{"compound": "Ag2Se3", "space_group": "Immm", "method": "TM", "remark": "doubtful: it includes the strain energy of another functional's geometry", "formation energy from the elements [eV atom⁻¹]": 0.2}
{"compound": "ordered Mg0.5Zn0.5Se", "space_group": "P-6m2", "system": "+2% uniaxial strain parallel to [0001]", "method": "PET-MAD-S 1.6+D3(BJ) (machine-learned potential)", "atomic volume [Å³ per atom]": 23}
{"compound": "Fr2TeCl6", "space_group": "Fm-3m", "method": "CAM-B3LYP", "strong optical absorption onset E_onset at 10 μm⁻¹ [eV]": 6.334, "R at 589 nm [%]": 7.694, "index of refraction n for 589 nm light": 1.768, "k (589 nm)": 0.000, "index of refraction n for 193 nm light": 2.714, "k (193 nm)": 0.315}
{"compound": "SiGe7", "space_group": "P-4m2", "system": "at 1.5 GPa", "method": "DFT (PBEsol)", "remark": "doubtful: the gap is so narrow that the bands may be inverted", "electron effective mass m* [m_e]": 0.11}
{"compound": "Hf3ZrSb2As2", "space_group": "P3m1", "method": "r2SCAN meta-GGA", "atomic volume [Å³ per atom]": 22}
{"compound": "rock-salt YSe", "method": "DFT (PBEsol)", "atomic volume [Å³ per atom]": 23, "measured": "volume = 23.76 Å³/atom (diffraction)"}
{"compound": "AgBiF4", "space_group": "Pmn21", "method": "r2SCAN meta-GGA", "remark": "doubtful: it includes the strain energy of another functional's geometry", "formation energy from the elements [eV atom⁻¹]": -2.2}
{"compound": "BaSrTiRuO6", "space_group": "F-43m", "method": "r2SCAN+D3(BJ)", "atomic volume [Å³ per atom]": 12}
{"compound": "Ba2LaNbO6", "space_group": "C2/m", "system": "shear strain of +3% between the [010] and [100] directions", "method": "TPSS", "calculated E_gap [eV]": 3.2}
{"compound": "YRu2Cd3", "space_group": "P6/mmm", "method": "r2SCAN meta-GGA", "C33 [GPa]": 223.1, "C44 [GPa]": 47.00, "Poisson's ratio (Voigt–Reuss–Hill average)": 0.365, "longitudinal wave speed cL in a polycrystal [km/s]": 4.279, "aggregate shear-wave velocity VS [km/s]": 1.972, "Debye temperature (elastic) [K]": 244.1}
{"compound": "Ba6HfSn3O14", "space_group": "Amm2", "method": "DFT (PBEsol)", "formation energy from the elements [eV atom⁻¹]": -2.7}
{"compound": "C8H6S2", "space_group": "P21/c", "system": "shear strain of +2.4% between the [001] and [010] directions", "method": "HSE06+D3(BJ)", "calculated E_gap [eV]": 3.4}
{"compound": "HfTi2Ta2N5", "space_group": "R-3m", "system": "with the lattice vectors of HfTi2Mo2N5", "method": "HSE06 hybrid DFT", "calculated E_gap [eV]": 0.0}
{"compound": "Cu3Pd3In2SnSb", "space_group": "Pm", "system": "(001) biaxial strain, ε = +1%", "method": "r2SCAN meta-GGA", "atomic volume [Å³ per atom]": 18}
{"compound": "Pb4HgO5", "space_group": "I4/m", "method": "PBEsol+SOC", "remark": "doubtful", "harmonic mean of the directional hole effective masses [m_e]": 0.516}
{"compound": "Cr2CoB2", "space_group": "Immm", "method": "PET-OMat-S (machine-learned potential)", "formation energy from the elements [eV atom⁻¹]": -0.4}
{"compound": "C3H20N4Se10", "space_group": "Fmm2", "method": "SevenNet-l3i5+D3(BJ) (machine-learned potential)", "remark": "doubtful: it relaxed to a cell whose proportions differ from the given one's by over 8%", "atomic volume [Å³ per atom]": 15}
{"compound": "CO2", "space_group": "Pa-3", "method": "SCAN", "calculated E_gap [eV]": 7.6}
{"compound": "Ni4Ag5", "space_group": "I4/mmm", "method": "EAM (force field)", "C44 [GPa]": 57.00, "Poisson's ratio (Voigt–Reuss–Hill average)": 0.356, "longitudinal wave speed cL in a polycrystal [km/s]": 4.161, "aggregate shear-wave velocity VS [km/s]": 1.968, "Debye temperature (elastic) [K]": 268.1}
{"compound": "C8H26Al2N4", "space_group": "P-1", "system": "at p = 1.5 GPa", "method": "GW (G0W0 from PBE)", "calculated E_gap [eV]": 6.0}
{"compound": "C4H7BrINTe2", "space_group": "Cc", "method": "DFT (PBEsol)", "formation energy from the elements [eV atom⁻¹]": -0.1}
{"compound": "SiBr3", "space_group": "R-3", "system": "on the lattice of SiI3", "method": "PBEsol+D3", "electron effective mass m* [m_e]": 1.10}
{"compound": "Mn2Fe3Ge", "space_group": "P63/mmc", "method": "DFT (PBEsol)", "lowest zone-center optical phonon frequency (negative if imaginary) [cm-1]": 95.78}
{"compound": "SrTe3", "space_group": "P-421m", "method": "r2SCAN meta-GGA", "electron effective mass m* [m_e]": 0.38}